Crystal & Symmetry & System & Method & Volume [Å³/atom] & experiment \\
\hline
rock-salt calcium sulfide & - & - & r²SCAN & 23.1 & volume = 23.03 Å³/atom (diffraction) \\
BaTa2O6 & P-31m & - & r²SCAN & 15.7 & - \\
cubic Ti$_3$SnC & Pm-3m & without spin polarization & r2SCAN+rVV10 & 15.0 & - \\
rhombohedral Sr$_2$CuO$_2$Br & R-3m & - & r²SCAN & 22.3 & volume = 22.21 Å³/atom (diffraction) \\
Cu26Sb & Fm-3m & - & r²SCAN & 11.9 & - \\
Heusler LiNi2Ge & Fm-3m & - & r²SCAN & 11.1 & - \\
cubic HfAu$_2$Zn & Fm-3m & - & r2SCAN+rVV10 & 17.2 & - \\
copper & - & - & r²SCAN & 11.4 & volume = 11.81 Å³/atom (diffraction) \\
trigonal thallium tungstate & P-3m1 & - & r²SCAN & 20.0 & - \\
rhombohedral Na$_7$LiLu$_8$S$_{16}$ & R-3m & - & HSE06 & 21.6 & - \\
rhombohedral Sr$_2$AuO$_2$Br & R-3m & - & r2SCAN+rVV10 & 22.8 & - \\
LiRhIn2 & Fm-3m & - & r²SCAN & 16.9 & - \\